Calculated properties

Mg3Y2 [P4/mmm] | PET-MAD-S 1.6 (machine-learned potential) | volume: 27 A^3/atom
Cr8C5P3 [C2] | PBEsol | volume: 9 A^3/atom
TaMoRhCo [Fmmm] | optB88-vdW | volume: 14 A^3/atom
Te3SeO8 [Pm] | HSE06+D3 | volume: 15 A^3/atom [expt.: Te3SeO8 (P-1): volume 14.64 Å³/atom (diffraction)]
CuScBaTe3 [#11] | SevenNet-l3i5+D3(BJ) (machine-learned potential) | volume: 30 A^3/atom
InPd [#12] | r2SCAN | volume: 19 A^3/atom
BiCuTe3 [#36] | PBEsol | volume: 31 A^3/atom
GaRu3Ti2 [#164] | MACE-MPA-0 (machine-learned potential) | volume: 14 A^3/atom
Pb4Se3Te [P4/mmm] | HSE06 | volume: 31 A^3/atom
Al2Co5Ti3 [#123] | PET-OMat-S (machine-learned potential) | volume: 13 A^3/atom
MoNbW6Ta2 [#38] | r2SCAN | volume: 16 A^3/atom
MoReTiS3Se3 [#8] | rVV10 | volume: 20 A^3/atom
rocksalt hafnium carbide [#225] | MACE-MPA-0 (machine-learned potential) | volume: 13 A^3/atom
Al3MgPd4 [#229] | EAM (force field) | volume: 17 A^3/atom
Pt4Sc5Mg [#123] | PET-MAD-S 1.6 (machine-learned potential) | volume: 19 A^3/atom
Pb3CdSSeTe2 [#69] | r2SCAN | volume: 31 A^3/atom
gamma-InSe [R3m] | r2SCAN+D3(BJ) | volume: 30 A^3/atom
CoRhMnSi [#216] | PBEsol | volume: 12 A^3/atom
InAgAu [#107] | PBEsol | volume: 19 A^3/atom
Ir4Ni2Pd3 [Immm] | PBEsol | volume: 13 A^3/atom
Ag2Ca3Ge4 [#12] | r2SCAN | volume: 22 A^3/atom
MgAs2P2 [P21/c] | HSE06 | volume: 21 A^3/atom
Ag5PtNi2 [#65] | SevenNet-l3i5 (machine-learned potential) | volume: 16 A^3/atom
CeCs2I3Br3 [#1] | HSE06 (remark: doubtful: this method may have relaxed the cell to another structure than the given one) | volume: 46 A^3/atom
AlRhRuTi [#216] | r2SCAN | volume: 14 A^3/atom
GaAlGe2Se2 [#10] | r2SCAN+rVV10 | volume: 24 A^3/atom
bismuth indate [#161] | r2SCAN | volume: 14 A^3/atom [expt.: BiInO3 (Pna21): volume 13.99 Å³/atom (diffraction)]
GaBa4Ge7 [#187] | HISS+SOC | volume: 28 A^3/atom
GaTaHf [#46] | PET-OMat-S (machine-learned potential) | volume: 18 A^3/atom
Zn2Sr4Sb3P [#8] | HSE06 | volume: 30 A^3/atom
GaZnRh4Sc2 [#123] | BEEF-vdW | volume: 15 A^3/atom
nickel pyrovanadate [#12] | HSE06 | volume: 12 A^3/atom [expt.: Ni2V2O7 (P21/c): volume 11.33 Å³/atom (diffraction)]